DFT results

HfZrSe3Te in P3m1, No. 156, -0.5% (0001) biaxial strain by optB88-vdW -> density of states within about 0.2 eV of the Fermi level 0.180 states/eV per atom
Ti3Ru2Al3 in Pmm2, +0.8% uniaxial strain along [100] by GGA-PBE -> longest distance from Al to its first shell of neighbours 3.202 Å, mean transverse strain -0.299 %
ordered Ge0.25Si0.75C in Pmm2, No. 25 by rev-vdW-DF2 -> volume 14.1 Å³ per atom
PbFCl-type BaFI by PBE+D3(BJ) -> mean electron mass 0.44 electron masses
TaMoC2 in R-3m, No. 166 by GGA-PBE (remark: doubtful: it includes the strain energy of another functional's geometry) -> energy of formation -0.26 eV per atom
Ca2NiWO6 in Fm-3m, No. 225 by LDA+U -> net moment 0.20 μB per atom
Ge2MoCrTe6, sheet, +2% uniaxial strain in its plane, at right angles to a shortest lattice vector, other dimensions held by rVV10 -> net moment 0.60 μB per atom
InGaAl3P5 in Imm2, No. 44 by GFN1-xTB (tight binding) (remark: without LO-TO splitting) -> top optical phonon 400 cm⁻¹
GaP in P-6m2, No. 187 by GGA-PBEsol -> density of states within about 0.2 eV of the Fermi level 0.380 states/eV per atom, mean Fermi velocity 10.78 10⁵ m/s, energy relative to the wurtzite structure 480.7 meV/atom
PtPdSi2 in P21/m, -1% biaxial strain in the (010) plane by GGA-PBE -> density of states within about 0.2 eV of the Fermi level 0.221 states/eV per atom
Sc2InAlO6 in R3, at 6 GPa by GW (G0W0@PBEsol) -> calculated band gap 5.78 eV
Sc2AuGaGe2 in Pmm2, No. 25 by MACE-MPA-0 (machine-learned potential) -> lowest optical phonon at the zone centre (negative if imaginary) 41.83 cm⁻¹
LiLaAg2 in P4/mmm, No. 123, uniaxial strain ∥ [110]: -1.6% by GGA-PBEsol -> density of states within about 0.2 eV of the Fermi level 0.640 states/eV per atom, mean Fermi velocity 5.240 10⁵ m/s
V2MnCoP2 in R3m, No. 160 by GGA-PBE -> shear modulus (Hill average) 101.9 GPa, Young's modulus (Hill average) 262.3 GPa, elastic constant C11 347.0 GPa, elastic constant C12 138.3 GPa, elastic constant C13 129.0 GPa, elastic constant C33 358.5 GPa
PdC6 in P6/mmm by GGA-PBEsol (remark: without LO-TO splitting) -> top optical phonon 1514 cm⁻¹
Ba2YCu3O8 in P4/mmm, No. 123, at 4 GPa by r²SCAN -> change in volume -2.491 %
tetragonal perovskite BaTiO3 by SevenNet-0 (machine-learned potential) -> energy of formation -3.14 eV per atom [experiment: formation enthalpy = -1659.8 kJ/mol (298 K)]
RuCoCuAl3 in Amm2, No. 38, uniaxial strain ∥ [100]: +2.4% by GGA-PBE -> lattice constant a 3.079 Å, lattice constant b 4.100 Å, lattice constant c 12.37 Å, density 6.477 g/cm³, mean distance to the nearest neighbour 2.533 Å, shortest distance from Cu to its first shell of neighbours 2.564 Å
4H-Ge in P6_3/mmc, No. 194, -1.5% (10-10) biaxial strain by GGA-PBEsol -> calculated band gap 0.00 eV
BiTeCl, sheet, +1.6% uniaxial strain along a shortest lattice vector by SCAN -> energy relative to the unstrained cell 0.796 meV/atom, uniaxial stress, positive in tension 0.369 N/m
ZrTe3 in P2_1/m, No. 11 by LDA -> volume 28.1 Å³ per atom [experiment: volume = 28.95 Å³/atom (293 K, diffraction)]
B1 CaS, +1.2% (111) biaxial strain by GGA-PBE (remark: without LO-TO splitting) -> top optical phonon 208 cm⁻¹ [experiment: unstrained CaS (Fm-3m): highest zone-centre phonon = 229 cm⁻¹ (single crystal, infrared reflection)]
antifluorite Li2S in Fm-3m, No. 225 by GGA-PBE -> density 1.639 g/cm³, mean distance to the nearest neighbour 2.473 Å, lattice constant a 5.710 Å, mean distance from the S site to its 8 nearest neighbours 2.473 Å [experiment: density = 1.63 g/cm³ (fluorite, X-ray), a = 5.71 Å (fluorite, X-ray diffraction)]
Au2InSb in P2_1/m, No. 11 by r²SCAN -> energy of formation -0.12 eV per atom